DFT results

Ta3S4(0001) slab (space group P63/m, No. 176), 8.3 Å thick layer
functional: DFT-HSE06
remark: doubtful
work function: 4.14 eV

Pd2Au3In2, slab cut parallel to the (100) plane, ~9 Å thick, indexed on the ordered crystal's axes
functional: mBEEF
work function: 4.68 eV

HfPtCuIn(110) slab (space group F-43m, No. 216), 6.8 Å thick layer
functional: HSEsol+SOC
work function: 4.49 eV

Sr2Zn3 (space group Cmce), (110) surface, 9.9 Å film
functional: DFT-HSE06
work function: 2.66 eV

Hf3Co2NiSi3(11-20) slab (space group P3m1, No. 156), 5.9 Å thick layer
functional: DFT-PBEsol
work function: 4.20 eV

Sr2Mn3As2O2(100) slab (space group I4/mmm, No. 139), 3.9 Å thick layer
functional: DFT-HSE06
work function: 2.61 eV

TaMo (space group P4/nmm), (100) surface, 4.8 Å film
functional: DFT-PBEsol
work function: 3.91 eV

Pt3Pd2Zn4(10-10) slab (space group P-3m1, No. 164), 11.1 Å thick layer
functional: r²SCAN+rVV10+SOC
work function: 4.89 eV

HfTaS2Se2, ultrathin sheet
functional: optB86b-vdW
work function: 5.14 eV

Pd2Au2Al(101) slab (space group I4/mmm, No. 139), 8.6 Å thick layer
functional: DFT (LDA)
work function: 4.73 eV

HfCo6Zn5 (space group Cmmm), (010) surface, 6.1 Å film
functional: DFT-HSE06
remark: doubtful: the cells may be in different spin or electronic states, so their differences needn't come from the stated change
work function: 4.46 eV

ZrCd3 (space group Pm-3m), (111) surface, 7.5 Å film
functional: DFT-r2SCAN
work function: 3.79 eV

Hf2IrSi2(100) slab (space group Immm, No. 71), 7.5 Å thick layer
functional: HSE12+SOC
work function: 4.37 eV

TiMoC, slab cut parallel to the (110) plane, t ≈ 8 Å, outermost Ti atoms replaced with Hf
functional: DFT-r2SCAN
work function: 3.22 eV

Pt3CuAl6(11-20) slab (space group P3m1, No. 156), 4.2 Å thick layer
functional: HSE03
work function: 4.70 eV

Ni3Cu(110) slab (space group P4/mmm, No. 123), 5.2 Å thick layer
functional: DFT-PBEsol
work function: 5.01 eV

CrCoP (space group Pnma), (010) surface, 5.2 Å film
functional: DFT (LDA)
remark: doubtful: the run may have ended in a false, metastable or unconverged electronic or spin state
work function: 4.67 eV

MgYPt2(110) slab (space group P4/mmm, No. 123), 7.3 Å thick layer
functional: DFT-PBEsol
work function: 3.86 eV

SrSnS2(100) slab (space group Pmn21, No. 31), 6.2 Å thick layer
functional: DFT-r2SCAN
remark: doubtful
work function: 3.30 eV

Sr3Al2Sn4(010) slab (space group C2/m, No. 12), 9.1 Å thick layer
functional: DFT-HSE06
remark: doubtful: this k-mesh is coarse for a metal
work function: 3.36 eV

Pt3Ag(11-20) slab (space group R-3m, No. 166), 6.9 Å thick layer
functional: r²SCAN+SOC
work function: 4.65 eV

Ba5RhAu2(100) slab (space group Pbam, No. 55), 9.0 Å thick layer
functional: DFT-HSE06
work function: 2.38 eV

YPtAl (space group Pnma), (010) surface, 4.4 Å film
functional: DFT-PBEsol
work function: 3.79 eV

Ca2Pd2Bi, slab cut parallel to the (100) plane, about 8 Å thick, orientation given in the ordered crystal's axes, with magnesium in place of the outermost calcium
functional: rev-vdW-DF2
work function: 3.70 eV

Ni2Zr3Ge4(010) slab (space group C2/m, No. 12), 8.0 Å thick layer
functional: HSEsol
work function: 4.35 eV

niobium(10-10) slab (space group P63/mmc, No. 194), 9.4 Å thick layer
functional: r²SCAN+rVV10
work function: 4.13 eV
measured: Nb (polycrystalline metal, Im-3m): work function = 4.2 eV (total width of XPS photoelectron spectrum)

CaCuZnAl(11-20) slab (space group R3m, No. 160), 4.2 Å thick layer
functional: DFT-r2SCAN
work function: 3.77 eV

ordered Ta0.5Nb0.5Mo(100) slab (space group Cmm2, No. 35), 9.5 Å thick layer
functional: DFT-r2SCAN
work function: 3.71 eV

Pd8Si2S(110) slab (space group C2/m, No. 12), 3.8 Å thick layer
functional: DFT-PBEsol
work function: 4.65 eV

Ag8In3(100) slab (space group C2/m, No. 12), 4.5 Å thick layer
functional: DFT-PBEsol
work function: 4.25 eV

CaAu2Al(100) slab (space group Pnma, No. 62), 7.5 Å thick layer
functional: DFT (LDA)
work function: 4.17 eV

TaNiAl2(110) slab (space group P4/mmm, No. 123), 8.0 Å thick layer
functional: r²SCAN+rVV10
work function: 4.47 eV